Computed values

compound & space group & case & functional & remark & result & expt. \\
\hline
LiLaAg4Ge4 & #99 & - & r²SCAN & doubtful: it includes the strain energy of another functional's geometry & formation energy -0.13 eV per atom & - \\
ThPd2Si2 & #139 & +0.8% isotropic strain within the (001) plane & r²SCAN & - & strain normal to the (001) plane -0.865 % & - \\
Na2FeO4 & #63 & -1.6% isotropic strain within the (001) plane & PBE & without LO-TO splitting & highest zone-center phonon frequency 880 cm⁻¹ & - \\
PbGeO2 & #129 & - & rev-vdW-DF2 & - & formation energy -1.18 eV per atom & - \\
ordered ZnSe0.5Te0.5 & #160 & under uniaxial strain of -2% in the [0001] direction & RPBE & - & energy relative to the unstrained cell 2.175 meV/atom; uniaxial stress, positive in tension -1.294 GPa & - \\
antifluorite Na2Se & - & under uniaxial strain of +2% in the [001] direction & HSE06@PBE & - & calculated smallest direct gap 2.804 eV & - \\
CrVO4-type PVO4 & - & spin-paired calculation & PBEsol & - & lattice constant a 5.463 Å; lattice constant b 7.880 Å; lattice constant c 5.540 Å; density 4.064 g/cm³; mean distance to the nearest neighbour 1.607 Å & PVO4 (Cmcm): a = 5.232, b = 7.774, c = 6.285 Å (X-ray diffraction, on the paper's own axes) \\
Sc2GaN3 & #164 & - & GW (G0W0 from PBEsol) & - & calculated smallest direct gap 3.064 eV & - \\
CsKMgTe2 & P-4m2 & - & PBEsol & - & lattice constant a 5.169 Å; lattice constant c 7.631 Å; density 3.678 g/cm³; mean distance to the nearest neighbour 3.179 Å & - \\
AlGaZnO4 & R3m & - & revTPSS & - & calculated smallest direct gap 1.762 eV & - \\
Sc3AlN4 & P2/c & - & PBEsol & - & density 4.294 g/cm³; mean distance to the nearest neighbour 2.155 Å; lattice constant a 5.355 Å; lattice constant b 6.211 Å; lattice constant c 5.368 Å; β of the conventional cell 109.3 ° & - \\
Na4PNBr2 & #156 & - & PBE+D3 & doubtful: it includes the strain energy of another functional's geometry & formation energy -0.95 eV per atom & - \\
Ti2CrN3 & #164 & strained +2.25% in shear between [1-100] and [0001] & PET-OMat-S (machine-learned potential) & - & energy relative to the unstrained cell 2.069 meV/atom; shear stress 3.198 GPa & - \\
BaAlBO3F2 & #190 & under uniaxial strain of +0.75% in the [0001] direction & PBEsol & - & calculated smallest direct gap 6.394 eV & unstrained BaAlBO3F2 (P-62c): optical gap = 7.52 eV (UV absorption edge) \\
h-ScN & P63/mmc & - & r2SCAN0 & - & calculated band gap 2.49 eV & ScN (Fm-3m): band gap = 0.9 eV \\
CsRbFe4As4 & #12 & spin-paired calculation & SCAN & - & density of states within about 0.2 eV of the Fermi level 0.981 states/eV per atom & - \\
InBNP & #160 & - & r²SCAN & - & hole mass (harmonic mean over directions) 0.247 m_e & - \\
HfZrNbN3 & #164 & P-3m1 ordering, 0% unlike pairs & PBE & - & density 9.706 g/cm³; mean distance to the nearest neighbour 2.245 Å; lattice constant a 3.197 Å; lattice constant c 15.64 Å & - \\
AlB5N6 & Amm2 & at 4.5 GPa & LAK & - & mean electron effective mass 0.53 electron masses & - \\
ZnTi2P2Cl2 & #8 & - & r²SCAN & - & density of states within about 0.2 eV of the Fermi level 0.549 states/eV per atom & - \\
Hf2CSi & #59 & 3 GPa & PBE & - & density of states within about 0.2 eV of the Fermi level 0.261 states/eV per atom & - \\
LuZnSn & #46 & - & PBEsol & - & density of states within about 0.2 eV of the Fermi level 0.542 states/eV per atom & - \\
KRbFBr & #47 & 3 GPa & PET-OMAD-S (machine-learned potential) & - & volume 23.7 Å³ per atom & - \\
Ca2FeTaO6 & P4/mmm & - & PBE & doubtful: it includes the strain energy of another functional's geometry & formation energy -2.53 eV per atom & - \\